Simulation summary

| formula | symmetry | system | theory | remark | theoretical band-gap energy [eV] | measured |
|---|---|---|---|---|---|---|
| orthorhombic VTi$_2$O$_5$ | Cmcm, No. 63 | - | hybrid DFT (HSE06) | - | 0.86 | - |
| TlAgCdTe3 | Cm | - | hybrid DFT (HSE06) | - | 0.27 | - |
| hexagonal GeSb$_4$Te$_7$ | - | - | hybrid DFT (HSE06) | - | 0.34 | GeSb4Te7 (amorphous): optical gap 0.5 eV (film, optical transmission) |
| monoclinic In$_{16}$Te$_8$Se$_{15}$S | Cm, No. 8 | - | HSEsol | - | 2.20 | - |
| fluorite HfO$_2$ | - | - | DFT (r2SCAN) | - | 4.30 | HfO2 (phase not stated): band gap 6.0 eV (gate oxide) |
| As2S3 | P21/c | - | HSE06+D3 | - | 2.51 | band gap 2.5 eV (monoclinic) |
| orthorhombic V$_2$O$_5$ | Pnma, No. 62 | - | DFT (r2SCAN) | - | 2.37 | V2O5 (orthorhombic alpha-V2O5, Pmmn): optical gap 2.47 eV (powder, UV-Vis absorption) |
| CuIn2PSe2 | I-4m2 | - | hybrid DFT (HSE06) | - | 0.78 | - |
| tetragonal Al$_2$BaTe$_4$ | P4/nbm, No. 125 | - | hybrid DFT (HSE06) | - | 2.26 | - |
| Hf4N5 | C2/m | - | DFT (r2SCAN) | - | 0.00 | - |
| CaSiF6 | Fm-3m | - | hybrid DFT (HSE06) | - | 9.72 | - |
| In5As3Se3 | Pmm2 | - | hybrid DFT (HSE06) | - | 0.87 | - |
| Al₂Mg₂EuN₄ | Cm, #8 | - | r2SCAN+rVV10 | - | 0.00 | - |
| monoclinic YPr$_{15}$I$_{16}$O$_{80}$ | C2, No. 5 | - | hybrid DFT (HSE06) | 4f levels left out | 3.15 | - |
| triclinic Bi$_8$Y$_7$Sr$_{16}$GeO$_{48}$ | P1, No. 1 | - | r2SCANh | - | 0.93 | - |
| monoclinic CuYTe$_2$ | P2/m, No. 10 | - | hybrid DFT (HSE06) | - | 0.78 | CuYTe2 (low-temperature trigonal, P-3m1): band gap 0.6 eV (ceramic) |
| MgHgSe2 | Pmn21 | - | hybrid DFT (HSE06) | - | 1.29 | - |
| Ba3GaN3 | P63/m | start: r²SCAN | GW (G0W0@r2SCAN) | - | 1.02 | - |
| SrO2 | Immm | - | hybrid DFT (HSE06) | - | 4.25 | - |
| normal spinel Ga$_2$MgO$_4$ | - | - | DD-r2SCANH with spin-orbit coupling | - | 6.65 | - |
| orthorhombic HfCuKS$_3$ | Cmcm, No. 63 | - | r2SCAN+rVV10 | - | 0.95 | optical gap 1.7 eV (roughly, at an unstated temperature, by diffuse reflectance, on a powder) |
| cubic ZnMg$_3$O$_4$ | Pm-3m, No. 221 | - | hybrid DFT (HSE06) | - | 4.23 | - |
| triclinic Cu$_3$MnBr$_6$O$_{18}$ | P-1, No. 2 | - | hybrid DFT (HSE06) | - | 0.15 | - |
| orthorhombic YSBr | Pmmn, No. 59 | - | r2SCAN+D4 | - | 3.28 | - |
| monoclinic Zn$_{31}$CdO$_{16}$Se$_{16}$ | C2, No. 5 | - | r2SCANh | - | 1.75 | - |
| rhombohedral YRbSe$_2$ | R-3m, No. 166 | - | hybrid DFT (HSE06) | - | 2.77 | - |
| epsilon-MoO$_3$ | - | - | hybrid DFT (HSE06) | - | 3.29 | MoO3 (Pnma): optical gap 3.05 eV (direct edge, optical spectra) |
| tetragonal Sn$_2$Sc$_2$Sr$_2$O | I4/mmm, No. 139 | - | hybrid DFT (HSE06) | - | 0.00 | - |
| TaWMo | Fmm2 | - | r2SCAN+rVV10 | - | 0.00 | - |
| orthorhombic CoCs$_2$SiO$_4$ | Cmc2$_1$, No. 36 | - | hybrid DFT (HSE06) | - | 4.29 | - |
| MnB12S11O54 | P1 | - | hybrid DFT (HSE06) | - | 2.53 | - |
| monoclinic CdAg$_2$SiTe$_3$Se | Cm, No. 8 | - | DD-RSH-CAM with spin-orbit coupling | - | 1.23 | - |